| Formula | Symmetry | Case | Theory | Remark | Electron affinity (EA) [eV] | measured |
|---|---|---|---|---|---|---|
| SnSb2Te4 | R-3m | sheet, 2 layers | DFT-r2SCAN | - | 4.23 | - |
| Cs2O(11-20) slab | R-3m, #166 | 6.4 Å film | DFT-HSE06 | - | 1.42 | Cs2O (R-3m): electron affinity 0.6 eV |
| HgMgS2(11-20) slab | R3m, #160 | 6.1 Å film | PBEsol+D3(BJ) | - | 3.83 | - |
| SnBa2(0 1 0) slab | Pnma, #62 | 11.1 Å film | DFT-HSE06 | - | 2.04 | - |
| ZrPI | - | sheet | r2SCAN+rVV10 | doubtful | 4.82 | - |
| rock salt SrO(0 0 1) slab | Fm-3m, #225 | 10.3 Å film | PBE+D4 | - | 0.90 | SrO (Fm-3m): electron affinity 1 eV |
| ZnSe | - | (110) film, about 8 Å thick, with O for the outermost Se | DFT-PBEsol | - | 4.96 | - |
| SnPbO2 | P4/nmm, #129 | freestanding sheet, 4 layers | PBE+D3 | - | 2.66 | - |
| Al3B2P2As3(11-20) slab | R3m, #160 | 7.5 Å film | DFT-PBE | - | 4.41 | - |
| WMoSe3Te | C2/m | sheet, 1 layer | DFT-r2SCAN | doubtful | 4.01 | - |
| Mg3NP(1 0 0) slab | Pnma, #62 | 11.8 Å film | DFT-PBE | - | 2.24 | - |
| orthorhombic GeS | Pnma | sheet, 1 layer | rVV10 | - | 3.37 | GeS (Pnma): electron affinity 4.11 eV (photoemission ionisation energy minus band gap) |
| 1T-HfSe2 | P-3m1 | sheet, 1 layer | DFT-PBEsol | - | 5.10 | - |
| monoclinic HfO2 | P21/c | (010) surface, 10.3 Å film | rSCAN | - | 1.61 | HfO2 (phase not stated): electron affinity 2.5 eV |
| corundum-type In2O3(0001) slab | - | 7.2 Å film | PBEsol+D3 | - | 5.45 | In2O3 (Ia-3): electron affinity 4.5 eV |
| In5NP3As | Imm2 | (010) surface, 6.1 Å film | DFT (LDA) | - | 4.94 | - |
| Cd2AsCl | P3m1 | (11-20) surface, 6.7 Å film | DFT-PBE | - | 4.23 | - |
| Al3Ga2P2As3(0 1 0) slab | Cm, #8 | 4.0 Å film | SCAN | - | 3.72 | - |
| SnGeO4(1 1 0) slab | I41md, #109 | 7.0 Å film | DFT-PBE | - | 6.29 | - |
| AlSc3N4(11-20) slab | R-3m, #166 | 7.8 Å film | DFT-PBEsol | - | 3.24 | - |
| baddeleyite-type NbNO(0 0 1) slab | P21/c, #14 | 5.1 Å film | DFT-PBEsol | - | 5.20 | - |
| Al2InP2As(11-20) slab | P3m1, #156 | 8.0 Å film | DFT-r2SCAN | - | 4.11 | - |
| Mo2STe3 | Pmc21 | sheet, 2 layers | HSE06@PBE | doubtful | 3.32 | - |
| GaSb | - | (10-10) film, about 11 Å thick | DFT-PBEsol | - | 4.11 | - |
| SnRb2F6(10-10) slab | P-3m1, #164 | 10.7 Å film | DFT-HSE06 | - | 1.57 | - |
| wurtzite InSb(11-20) slab | P63mc, #186 | 9.4 Å film | DFT-PBEsol | - | 3.87 | InSb (zincblende, F-43m): electron affinity 4.6 eV (300 K) |
| rutile GeO2(1 0 1) slab | P42/mnm, #136 | 9.7 Å film | DFT-PBE | - | 5.56 | - |
| In2SeS | R3m, #160 | freestanding sheet, 3 layers | PBE+D3(BJ) | doubtful | 4.86 | - |
| beta-Ge3N4(0001) slab | - | 7.7 Å film | HSE06@PBE | - | 4.74 | - |
| MoSTe | P-3m1, #164 | freestanding sheet, 2 layers | vdW-DF-cx | - | 5.00 | - |
| Ga2InP3(10-10) slab | P63mc, #186 | 10.2 Å film | DFT-r2SCAN | - | 3.90 | - |
| beta-GaSe | P63/mmc | sheet, 2 layers | r2SCAN+D3(BJ) | - | 3.64 | GaSe (phase not stated): electron affinity 3.35 eV |